DFT results

trigonal AuCuSn2 in P-3m1, no. 164 by optB88-vdW -> density of states within about 0.2 eV of the Fermi level 0.341 states/eV per atom, mean Fermi velocity 11.12 10⁵ m/s, shear modulus (Hill average) 24.27 GPa, Young's modulus (Hill average) 65.60 GPa, elastic constant C11 94.00 GPa, elastic constant C12 63.73 GPa
SnSi4C5 in R3m, -1% biaxial strain in the (10-10) plane by DFT-LDA (remark: doubtful: the gap is so narrow that the bands may be inverted) -> hole mass (harmonic mean over directions) 0.604 m_e
Ti2Se3Te in P-3m1, on the lattice of Hf2Se3Te by DFT (PBE) (remark: doubtful) -> density of states within about 0.4 eV of the Fermi level 0.406 states/eV per atom
trigonal ZrSiC2 in P3m1, no. 156 by r2SCAN meta-GGA -> density 4.467 g/cm³, mean distance to the nearest neighbour 1.990 Å, lattice constant a 3.311 Å, mean distance from the Zr site to its 4 nearest neighbours 2.147 Å
A15 Nb3Sn in Pm-3n by vdW-DF-cx (remark: doubtful: it includes the strain energy of another functional's geometry) -> energy of formation -0.17 eV per atom [experimental value: NbSn0.3333 (alloy, Pm-3n): formation enthalpy -21.59 kJ/mol (298 K, Knudsen effusion mass spectrometry at high temperature)]
orthorhombic AgCu2Sn in Pmm2, no. 25, -2.25% uniaxial strain along [001], other dimensions held by PET-OMat-S (machine-learned potential) -> energy relative to the unstrained cell 2.534 meV/atom, uniaxial stress, positive in tension -2.302 GPa
CoCuSbP in P3m1, +2% biaxial strain in the (11-20) plane, other dimensions held by SevenNet-0 (machine-learned potential) -> energy relative to the unstrained cell 8.711 meV/atom, mean in-plane stress, positive in tension 4.011 GPa
rhombohedral Mg5Pb in R32, no. 155, on the lattice of Mg5Au by DFT-LDA -> density of states within about 0.2 eV of the Fermi level 0.401 states/eV per atom
orthorhombic Ga2AlP3 in Imm2, no. 44 by HSE06@PBE -> calculated band gap 2.27 eV
rhombohedral gallium(III) phosphide (GaP) in R-3m, no. 166, +1% biaxial strain in the (11-20) plane by DFT (PBEsol) (remark: doubtful) -> mean electronic relative permittivity 12.83, long-wavelength refractive index (mean over directions) 3.582 [experimental value: unstrained GaP (F-43m): electronic permittivity 9.1 (optical dielectric constant); unstrained GaP (zincblende, F-43m): refractive index 3.452 (300 K)]
tetragonal PbZnSnSe4 in I-4, no. 82 by PET-OMAD-S (machine-learned potential) -> volume 30.1 Å³ per atom
tetragonal Ba3SnNb2O9 in P4/mmm, no. 123 by DFT (PBEsol) -> volume 13.7 Å³ per atom